First-principles data

At the r2SCAN level, La2ScPd4Si3 (C222) shows a lattice parameter a of 6.055 Å, a length of lattice vector b of 6.106 Å and a cell parameter along the c axis of 10.44 Å. At the HSE06 level, Y3CuGeS7 (P63) shows a lattice parameter a of 9.842 Å and a cell parameter along the c axis of 5.812 Å. In experiments on it, a = 9.835, c = 5.765 Å (hexagonal). At the r2SCAN level, GaCo2V (Fm-3m, cubic) shows a lattice parameter a of 5.718 Å. In experiments on GaCo2V (Fm-3m), a = 5.783 Å (L2_1 cubic full Heusler, 300 K, powder XRD). According to r2SCAN, a Br dopant on a N site (BrN) (site 2 of 2) in 413 MAX phase AlTi4N3 (dopant: Br, 4.17%) has a lattice parameter a of 3.005 Å, a cell parameter along the c axis of 23.58 Å, an average distance from the dopant site to its 6 nearest neighbors of 2.407 Å and an atomic volume change ΔΩ/Ω0 of 2.430 %. According to PBEsol, Bi substituting for Ni in B2 NiMn (Pm-3m) (6.25% Bi) has a lattice parameter a of 2.901 Å, an average distance from the dopant site to its 8 nearest neighbors of 2.648 Å and an atomic volume change ΔΩ/Ω0 of 3.441 %. According to r2SCAN, a Ta dopant on a Ti site (TaTi) in half-Heusler RhTiSb (substituted fraction x = 1/8) has a lattice parameter a of 6.115 Å, an average distance from the dopant site to its 4 nearest neighbors of 2.618 Å and an atomic volume change ΔΩ/Ω0 of 0.496 %. At the r2SCAN level, TiCoScSi2 (C2/m, monoclinic) shows a lattice parameter a of 9.522 Å, a length of lattice vector b of 3.885 Å and a cell parameter along the c axis of 9.178 Å. According to r2SCAN, an In dopant on a Cd site (InCd) in Sn2Cd2Rb3Cs (Pm, monoclinic) (dopant: In, 25%) has a lattice parameter a of 7.114 Å, a length of lattice vector b of 6.616 Å, a cell parameter along the c axis of 7.546 Å, an average distance from the dopant site to its 2 nearest neighbors of 2.779 Å and an atomic volume change ΔΩ/Ω0 of -0.847 %.